Calculated properties

Ca4In3Si (Im-3m) by r²SCAN => formation energy -0.47 eV/atom
SnRbBr$_3$ (R3c) by HSE => theoretical band gap 2.72 eV
KBS2 (R-3c) by r2SCAN+rVV10 => volume 24.0 Å³/atom; vs measured: volume = 24.41 Å³/atom (diffraction)
AuNaSe (Cmcm) by r2SCAN+rVV10 => volume 23.9 Å³/atom
vacancy-ordered double perovskite ZrCs$_2$Cl$_6$ by the Bethe-Salpeter equation (on r2SCAN's bands) => binding energy of the lowest singlet exciton by the Bethe-Salpeter equation 1.914 eV, separation of the first bright exciton from the lowest singlet 356 meV, total oscillator strength of the first bright exciton 1.18 per nm³, best-polarised oscillator strength of the first bright exciton 1.2 per nm³, height of the lowest singlet exciton above the lowest triplet 216.1 meV
BaSnF4 (P4/nmm) by r2SCAN+rVV10, averaged at 300 K => mean hole mass 2.51 mₑ
KSnAs (R3m) by a calculation of effective masses (r2SCAN on HSE06+D3's structure, without spin-orbit coupling) => mean hole mass 0.42 mₑ, density-of-states mass of the electrons 1.15 mₑ, electron mass in the lightest direction 0.26 mₑ, electron mass in the heaviest direction 0.54 mₑ, electrons' distance to the next band at their edge 1.78 eV, density-of-states mass of the holes 1.51 mₑ
LiCdInS2 (P3m1) by GGA-PBEsol => formation energy -0.75 eV/atom
SrZnSn (P63/mmc) by r²SCAN => volume 28.2 Å³/atom
BiMg$_4$LiSb$_2$ (R-3m) by r²SCAN => mean electron effective mass 0.28 m_e
LiCuAl (P-62m) by r²SCAN => net magnetic moment 0.00 μB/atom
Lu$_3$As$_2$Te (Immm) by r2SCAN+rVV10 => formation energy -1.62 eV/atom
MgLiPO$_4$ (Pna2$_1$) by HSE => theoretical least direct gap 7.28 eV
Cd$_2$MgCa (Fm-3m) by GGA-PBEsol => phonon-limited resistivity at 300 K 14.8 μΩ cm
Ti$_2$BiNaO$_6$ (R32) by HSE => net magnetic moment 0.00 μB/atom
LiSr2CuSb2 (P-6m2) by r2SCAN+rVV10, averaged at 300 K => mean hole mass 0.232 mₑ
Y$_2$CaTe$_4$ (P2/m) by r2SCAN+rVV10 => volume 34.2 Å³/atom
MgCoRh2 (Fm-3m) by r²SCAN => density 8.72 g/cm³, cohesive energy 4.54 eV/atom, states at Fermi level 0.949 per eV per atom
HgRhY$_2$ (Fm-3m), wavelength: 633, thickness: 10 by GGA-PBEsol => least plasma energy over polarisations 5.54 eV, ratio of the second-greatest to the greatest of the three principal plasma energies 1, reflectance at 633 nm 40 %, plasmonic quality −ε1/ε2 at 633 nm 0.00, lightness L* 70, redness a* -2
AuRbBrCl$_2$ (C2/m) by r2SCAN+rVV10 => net magnetic moment 0.00 μB/atom
SnLu$_3$C (Pm-3m) by r²SCAN => formation energy -0.77 eV/atom
ScOF (Imma) by HSE => theoretical band gap 5.98 eV
Ba2SbCl (R-3m) by r2SCAN+rVV10 => formation energy -1.93 eV/atom
ZnMgGe$_2$O$_6$ (R3) by a calculation of effective masses (r2SCAN on HSE06's structure, without spin-orbit coupling) => mean hole mass 3.20 mₑ, density-of-states mass of the electrons 0.31 mₑ, electron mass in the lightest direction 0.30 mₑ, electron mass in the heaviest direction 0.33 mₑ, electrons' distance to the next band at their edge 3.66 eV, density-of-states mass of the holes 6.92 mₑ